Ca1 Mn2 O8 Sr3 [P4mm, no. 99] by r²SCAN -> density 5.16 g/cm³, energy above competing phases 14 meV/atom, cohesive energy 5.39 eV/atom
LaGaBi2 [P6/mmm], (30-31) surface by r²SCAN (remark: on (30−31), with the saddle 0.49 eV below the gas) -> barrier to splitting gaseous CO2 in r2SCAN 0.00 eV
Hf2Ti3Ge4 [Pnma] by r2SCAN+rVV10 -> formation energy -0.85 eV per atom
wurtzite-stannite Cu₂MgSiSe₄, H interstitial by r2SCAN+rVV10, against HSE06's band edges -> defect's deepest level, from the nearer band edge 0.79 eV, defect's donor level, below the conduction-band bottom 1.35 eV, defect's acceptor level, above the valence-band top 0.79 eV, formation energy of interstitial H⁺ at the valence-band top 1.11 eV
Fe4 Ga1 [I4/m, no. 87], (310) slab by r²SCAN -> surface energy 2.04 J/m²
CaMnO3 [Pnma] by HSE -> calculated least direct gap 2.64 eV, density 4.67 g/cm³, energy above competing phases 30 meV/atom; vs measured: optical gap 1.55 eV (at room temperature, from the onset of optical conductivity)
Bi2 Rh1 Sr1 [Immm, no. 71] by r2SCAN+rVV10 -> magnetic moment 0.00 μB per atom
Bi1 Li1 O2 [Pbcm, no. 57] by r²SCAN -> magnetic moment 0.00 μB per atom
Ta1 Te5 [Cmcm, no. 63] by r2SCAN+rVV10 -> volume 31.5 Å³ per atom
Mo1 Ta2 W4 [R3̄m, no. 166], (101̄7) slab by r²SCAN -> surface energy 3.29 J/m²
Mg2 S2 Se1 Zn1 [Cmc2₁, no. 36] by derived from HSE06, and from the study of doping limits (r2SCAN+rVV10, against HSE06's band edges) -> span between the two doping limits 3.54 eV
La3 Mn2 O14 Sb3 [R3̄m, no. 166] by HSE -> calculated least direct gap 2.57 eV, density 6.34 g/cm³, energy above competing phases -21 meV/atom